## trigonal RuRh3Co2 [No. 156]
mTASK results
magnetic moment per atom: 0.8 μB per atom

## hexagonal tantalum heminitride [No. 162], biaxially strained by -0.75% in the (0001) plane
v2-sregTM results
electronic density of states near the Fermi level (within about 0.2 eV): 0.340 states/eV per atom

## hexagonal HfTiAsSb [No. 186]
r2SCAN results
K_0: 103 GPa

## hexagonal SrNiCuSi [No. 186], +1.6% uniaxial deformation along [11-20]
PBEsol results
average volume per atom: 19 A^3/atom

## α-ruthenium triiodide [No. 148]
vdW-DF-cx results
electronic density of states near the Fermi level (within about 0.2 eV): 1.215 states/eV per atom

## tetragonal Rb2ZnSnTe4 [No. 121], -1.5% uniaxial deformation along [001]
HSE06 results
theoretical E_g^dir: 1.930 eV
directionally averaged hole effective mass (harmonic mean): 0.677 m_e
energy difference ΔE with respect to the unstrained lattice: 1.267 meV/atom
uniaxial stress (tension positive): -0.714 GPa

## hexagonal ErAgSi [No. 189]
PBEsol results
magnetic moment per atom: 0.9 μB per atom

## orthorhombic CdMg2ZnTe4 [No. 25]
PBEsol results
ΔE_f: -0.6 eV atom⁻¹

## CdZrN2 [I41/amd], +1% uniaxial strain along [001]
LDA results
theoretical electronic band gap: 0.5 eV

## tetragonal ErCoC [No. 131], +1.6% uniaxial deformation along [100]
MACE-MPA-0 (machine-learned potential) results
average volume per atom: 15 A^3/atom

## monoclinic tetrafluorogermane (GeF4) [No. 15], biaxially strained by +2% in the (010) plane
HSE06+D3 results
longest F bond length in the first coordination shell: 1.690 Å
out-of-plane strain ε_⊥ for the (010) orientation: -1.193 %

## AgCu5P [P4/mmm]
LAK results
remark: doubtful: it includes the strain energy of another functional's geometry
ΔE_f: 0.1 eV atom⁻¹

## Cd6Rh2Pt [P-3m1]
PBEsol results
electronic density of states near the Fermi level (within about 0.2 eV): 0.399 states/eV per atom

## Mg2AlSi2 [Immm], +1.6% uniaxial strain along [010], other dimensions held
r2SCAN results
theoretical electronic band gap: 0.0 eV

## triclinic PdPt3Si4 [No. 2]
vdW-DF3-opt1 results
theoretical electronic band gap: 0.0 eV

## Hf2CoSi2 [C2/m]
r2SCAN results
min. Hf–1NN distance: 2.647 Å
longest Hf bond length in the first coordination shell: 3.474 Å

## trigonal Ba2CdZnO2S2 [No. 156]
LDA+U results
average volume per atom: 21 A^3/atom

## monoclinic Mg2ScMoO6 [No. 12]
MACE-MPA-0 (machine-learned potential) results
average volume per atom: 12 A^3/atom

## orthorhombic Fe2YO [No. 74]
r2SCAN results
theoretical electronic band gap: 0.0 eV

## cubic SrGeS3 [No. 221]
LDA results
remark: without LO-TO splitting
top zone-centre optical mode: 308 1/cm

## Mo4Cu3 [Fmmm]
r²SCAN+SOC results
electronic density of states near the Fermi level (within about 0.2 eV): 0.620 states/eV per atom

## monoclinic MnNi2 [No. 11], -1.5% uniaxial deformation along [100]
MEAM (force field) results
energy difference ΔE with respect to the unstrained lattice: 1.731 meV/atom
uniaxial stress (tension positive): -3.313 GPa

## monoclinic Pb3Cd2S5 [No. 12]
r2SCAN results
CBM effective mass: 0.32 m_e

## orthorhombic PdSn [No. 62], +0.8% uniaxial deformation along [010]
r2SCAN results
a-axis length: 6.128 Å
b: 3.946 Å
c-axis lattice parameter: 6.462 Å
ρ: 9.569 g cm⁻³
mean NN distance: 2.668 Å
min. Sn–1NN distance: 2.668 Å
observed: PdSn (oP8, Pnma): a = 6.13 Å (on the paper's own axes)

## monoclinic LaY2ScP4 [No. 10]
PBEsol results
average volume per atom: 22 A^3/atom

## tetragonal Ba2OTe [No. 129]
rSCAN results
photon energy at which the absorption coefficient reaches 10 μm⁻¹: 3.200 eV
optical reflectance for 589 nm light: 17.93 %
n at 589 nm: 2.469
extinction coefficient κ (λ = 589 nm): 0.003
n at 193 nm: 1.912
extinction coefficient κ (λ = 193 nm): 1.592

## V2Ta3W2C7 [R3m]
r2SCAN results
ΔE_f: -0.4 eV atom⁻¹

## orthorhombic C2Cl4N3P [No. 63]
HSE06+BSE results
binding energy of the lowest zero-momentum exciton: 2.320 eV
first bright exciton energy E_X: 3.446 eV

## hexagonal PuRhIn [No. 189]
HSE06 results
remark: not the ground state
average volume per atom: 22 A^3/atom

## monoclinic KC2N2I [No. 12]
r2SCAN results
a-axis length: 7.376 Å
b: 4.527 Å
c-axis lattice parameter: 9.013 Å
ρ: 2.409 g cm⁻³
mean NN distance: 1.633 Å
angle β between the conventional lattice vectors a and c: 93.20 °

## tetradymite (Bi2Te2S) [R-3m], +4.5% shear strain between [1-100] and [0001]
M06-SX results
theoretical E_g^dir: 0.807 eV
observed: unstrained Bi2Te2S (R-3m): band gap = 0.22 eV (polycrystal, from the Seebeck coefficient against temperature)

## orthorhombic Al4B3P7 [No. 44]
r2SCAN results
directionally averaged hole effective mass (harmonic mean): 0.320 m_e
modulus of rigidity (Hill average): 77.53 GPa
modulus of elasticity (Hill average): 189.2 GPa
VRH Poisson's ratio: 0.221
Vickers hardness (empirical model): 11.71 GPa